SnTi₃Ho (Pmma, No. 51)
functional: r²SCAN
remark: 4f moments left out
magnetic moment per atom: 0.1 Bohr magnetons per atom

GeNbSbO₅ (Cmcm, No. 63)
functional: r2SCAN+rVV10
magnetic moment per atom: 0.0 Bohr magnetons per atom

In2CrO3 (P1)
functional: r2SCAN+U
remark: the magnetic order is undecided
magnetic moment per atom: 0.1 Bohr magnetons per atom

AlGa₃O₆ (C2, No. 5)
functional: r²SCAN
density: 5.39 g cm⁻³
atomisation energy per atom: 5.29 eV atom⁻¹

GeV2O7 (Pa-3)
functional: r2SCAN+rVV10
formation enthalpy: -2.3 eV atom⁻¹

IrNi₂O₅ (C2/c, No. 15)
functional: r2SCAN+U
magnetic moment per atom: 0.3 Bohr magnetons per atom

ReCr₂C (R3̄m, No. 166)
functional: r²SCAN
mean atomic volume: 11 A^3/atom

VTiScN₃ (P3m1, No. 156)
functional: r²SCAN
bulk modulus: 248 GPa

Ru₃VSi₂ (Cmcm, No. 63)
functional: r²SCAN
remark: the magnetic order is undecided
magnetic moment per atom: 0.0 Bohr magnetons per atom

mercury thioindate thiospinel
functional: r2SCAN+rVV10
computed VBM–CBM gap: 1.0 eV
experimental value: band gap 1.64 eV (300 K, optical transmission)

distrontium silicate (Sr₂SiO₄) (I4/mmm, No. 139)
functional: r²SCAN
bulk modulus: 141 GPa

magnesium difluoride (MgF₂) (P6̄2m, No. 189)
functional: HSE06
computed Eg^dir: 8.93 eV
experimental value: MgF2 (P42/mnm): band gap 12.2 eV

HfCaO (P3m1, No. 156)
functional: r²SCAN
mean atomic volume: 17 A^3/atom

Hg2CdTe2S (Cmc21), (110) surface
functional: r2SCAN+rVV10
surface formation energy: 0.3 J/m^2

CsPbBi (C2221)
functional: r²SCAN
mean atomic volume: 44 A^3/atom

HgCuMn₂ (Fm3̄m, No. 225)
functional: r²SCAN
maximum on-site magnetic moment: 4.10 μB
magnetization: 0.00 T
absolute spin polarisation at the Fermi level: 0.00 %
energy of the lowest non-ferromagnetic order relative to the ferromagnetic state: -31 meV per magnetic atom

alpha-manganese(IV) oxide, (310) facet
functional: r2SCAN+U
remark: may be polar
surface formation energy: 1.2 J/m^2

ZnCu₂I₄ (I4̄2m, No. 121)
functional: r²SCAN
mean atomic volume: 31 A^3/atom

PdCoCrSrP₃ (Pnma, No. 62)
functional: r²SCAN
mean atomic volume: 17 A^3/atom

LiK₂CsGe₂Si₂ (Pnma, No. 62), (010) facet
functional: r²SCAN
remark: perhaps lowered by a distortion
surface formation energy: 0.3 J/m^2

Zn3(PO4)2 (P21/c)
functional: r²SCAN
density: 4.45 g cm⁻³
formation energy ΔEcp relative to the most competing phases: 21 meV/atom
atomisation energy per atom: 4.72 eV atom⁻¹
experimental value: Zn3(PO4)2 (monoclinic): density 4 g/cm³ (288 K)

IrTiF₅ (I4̄, No. 82)
functional: r2SCAN+U
formation enthalpy: -2.7 eV atom⁻¹

PtTi₃P₂ (Pnma, No. 62)
functional: r2SCAN+rVV10
mean atomic volume: 15 A^3/atom

TiHf₅N₅ (C2/m, No. 12), (101) facet
functional: r²SCAN
vacuum work function: 2.7 eV